[hybrid DFT (HSE06)] Mn2B in I4/mcm, on the lattice of Co2B: electronic DOS in a window of about ±0.2 eV centered on the Fermi energy = 0.640 states/eV per atom
[LAK] Al5As4Sb in R3m, on the lattice of Ga5As4Sb: calculated E_g = 1.1 eV
[r2SCAN+D3(BJ)+SOC] ZrTi2AgN in P4/mmm: ΔE_f = -0.9 eV per atom
[DFT (PBEsol)] tetragonal BaO2 in I4/mmm, +1.5% uniaxial strain along [001]: calculated E_g (direct) = 2.118 eV
[hybrid DFT (HSE06)] Sn3SiGe4 in R3m: V/N = 27 Å³ per atom
[PET-OMat-S (machine-learned potential)] delta-AuSn in P63/mmc, +1.2% biaxial strain in the (0001) plane: V/N = 24 Å³ per atom [expt.: unstrained AuSn (P63/mmc): volume = 22.35 Å³/atom (diffraction)]
[DFT (PBEsol)] TiTa2V3N6 in P3m1: lowest zone-centre optic mode frequency (negative when imaginary) = 78.40 cm^-1, basal-plane resistivity due to electron-phonon scattering at 300 K = 25.84 μΩ-cm, phonon-limited electrical resistivity ρ_c at 300 K = 230.8 μΩ-cm, EPC constant λ = 0.230, electron mean free path at 300 K = 11.82 nm
[rVV10] InBiS3 in C2/m: ΔE_f = -0.5 eV per atom
[LAK] MgCd2SSe2 in P3m1: calculated E_g (direct) = 1.650 eV
[mBJ] LaYO4 in P1 (remark: doubtful): average electron effective mass = 3.43 m₀
[MACE-MPA-0 (machine-learned potential)] Mg4SnSiO8 in I-4: arithmetic mean of the Voigt and Reuss shear moduli = 35.61 GPa, E_VRH = 95.73 GPa, C11 = 126.8 GPa, C12 = 93.63 GPa, C13 = 84.06 GPa, C33 = 144.4 GPa
[MACE-MPA-0+D3(BJ) (machine-learned potential)] In2AlGaP3As in Cm, -1% biaxial strain in the (010) plane: V/N = 23 Å³ per atom
[DFT (r2SCAN)] VPd2Cu in P4/mmm (remark: without LO-TO splitting): maximum zone-center phonon frequency (no LO-TO splitting) = 261 cm^-1
[DFT (r2SCAN)] SrRuP in P4/nmm, -0.8% biaxial strain in the (001) plane: lattice strain Δd/d_0 of the (001) planes = 0.643 %
[DFT (r2SCAN)] BaCaTe2 in R3m, on the lattice of BaSrTe2: mean NN distance = 3.378 Å, mean Ca-site bond distance (CN = 6) = 3.323 Å
[DFT (PBEsol)] Au2SbSn in Pm (remark: without LO-TO splitting): maximum zone-center phonon frequency (no LO-TO splitting) = 138 cm^-1
[DFT (PBEsol)] LuSc3N4 in P-43m: calculated E_g (direct) = 2.271 eV
[r2SCAN+SOC] MoIrGeSi in Cmmm: electronic DOS in a window of about ±0.2 eV centered on the Fermi energy = 0.518 states/eV per atom
[MACE-MPA-0 (machine-learned potential)] In4RhCu in I422: V/N = 20 Å³ per atom
[hybrid DFT (HSE06)] Ir2PdPtO8 in Immm: electronic DOS in a window of about ±0.4 eV centered on the Fermi energy = 0.326 states/eV per atom, maximum zone-centre vibrational frequency of the computational cell = 801.8 cm^-1
[DFT (r2SCAN)] Nb4AlGeC2 in P-6m2: electronic DOS in a window of about ±0.2 eV centered on the Fermi energy = 0.350 states/eV per atom
[DFT (r2SCAN)] InGa2P2Sb in Imm2, -2.25% uniaxial strain along [010]: strain energy per atom = 4.312 meV/atom, tension-positive uniaxial stress = -2.517 GPa
[HSEsol] Zn3N2 in C2/m (remark: doubtful): calculated E_g = 0.4 eV [expt.: Zn3N2 (Ia-3): optical gap = 1.25 eV (film, optical transmission)]
[hybrid DFT (HSE06)] ZnGeS3 in R-3: calculated E_g (direct) = 2.064 eV
[DFT (r2SCAN)] In3AlNP3 in Cm: lowest zone-centre optic mode frequency (negative when imaginary) = 59.27 cm^-1
[TPSSh] In5AlAs6 in P-4m2, on the lattice of In5AlP6: calculated E_g (direct) = 1.197 eV
[DFT (r2SCAN)] SnGeSi4 in P3m1, +1.6% uniaxial strain along [0001]: lowest zone-centre optic mode frequency (negative when imaginary) = 42.75 cm^-1
[DFT (PBEsol)] BaSrMgP2 in Cmc21: harmonic mean of the directional hole effective masses = 0.420 m₀, arithmetic mean of the Voigt and Reuss shear moduli = 27.99 GPa, E_VRH = 69.40 GPa, Hill-averaged Poisson ratio = 0.240, speed of sound (longitudinal, polycrystalline) = 4.678 km/s
[hybrid DFT (HSE06)] SrCu2GeS2Se2 in C2: ΔE_f = -0.9 eV per atom
[HISS] PbMgC2O6 in R-3 (remark: doubtful): average electron effective mass = 1.38 m₀
[DFT (LDA)] AlBNP in Pmm2, -2.4% uniaxial strain along [001]: electronic DOS in a window of about ±0.2 eV centered on the Fermi energy = 0.151 states/eV per atom, average v_F = 9.187 10⁵ m/s, strain energy per atom = 4.053 meV/atom, tension-positive uniaxial stress = -4.580 GPa
[CHGNet 0.3.0 (machine-learned potential)] Ti5Ru in Cmmm (remark: doubtful: it relaxed to a cell whose proportions differ from the given one's by over 8%; without LO-TO splitting): maximum zone-center phonon frequency (no LO-TO splitting) = 202 cm^-1